LuAgS2 in I41md, #109 was studied in r²SCAN+rVV10, where its heat of formation equals -1.5 eV atom⁻¹. ZrVP in Pnma, #62 was studied in r2SCAN, where its rms electron velocity at the Fermi level equals 3.14 10⁵ m/s. Within r2SCAN, BaPtN in Cmcm is found to have a ρ of 8.30 g/cm³, an energy of cohesion of 4.80 eV atom⁻¹ and a DOS at the Fermi level of 0.417 per eV per atom. TiMo2 in I4/mmm, #139 was studied in PBEsol with the coupling to phonons, where its electronic heat capacity coefficient γel equals 6.41 mJ/(mol K²). barium dicarbide in R-3m, #166 was studied in r²SCAN+rVV10, where its heat of formation equals -0.1 eV atom⁻¹. Measurements on BaC2 (I4/mmm) find a formation enthalpy of -18 kcal/mol (298 K). Sr2Pt in R-3m, #166 was studied in PBEsol, where its atomic volume equals 37 A^3/atom. BaPb2P2 in P63/mmc, #194 was studied in r²SCAN+rVV10, where its atomic volume equals 33 A^3/atom. Pt3Se2I2 in R3m, #160 was studied in PBE, where its magnetic moment equals 0.0 μ_B/atom. Within a learned potential, on a structure that the potential relaxed and DFT didn't, BaTa3Te3 in P21/m, #11 is found to have an equilibrium volume V0 from ML force field relaxation only (no DFT relaxation) of 26.69 A^3/atom, a MLIP formation energy (MLIP-relaxed structure, no DFT relaxation) of -0.757 eV atom⁻¹ and a ML-potential decomposition energy (negative if stable, structure relaxed by the potential and not by DFT) of 76 meV per atom. Within r2SCAN, NaTaNbSe4 in P3m1 is found to have an rms electron velocity at the Fermi level of 3.01 10⁵ m/s and an average plasma frequency parallel to the layers calculated with r2SCAN of 2.72 eV. silver monobromide in P63/mmc, #194 was studied in r2SCAN, where its heat of formation equals -0.5 eV atom⁻¹. In experiments on AgBr (Fm-3m), the formation enthalpy is -99.51 kJ/mol (298 K). β-lithium alanate was studied in r2SCAN, where its highest zone-centre vibrational wavenumber excluding the longitudinal-optical (LO) shift equals 1789 cm-1, its frequency of the most intense Raman mode in the 120–400 cm⁻¹ range equals 173 cm-1, its scattering efficiency S of the strongest band at Raman shifts from 120 to 400 cm⁻¹ equals 200.2 10⁻⁹ per cm and steradian, its Raman efficiency summed over all non-longitudinal modes between 120 and 400 cm⁻¹ equals 352.6 10⁻⁹ per cm and steradian and its area of the dominant Raman band in the 120–400 cm⁻¹ window normalised to the whole-spectrum area equals 8 %. Measurements on LiAlH4 (alpha, monoclinic, P21/c) find a highest zone-centre phonon of 1829 cm⁻¹ (powder, 300 K, Raman spectroscopy).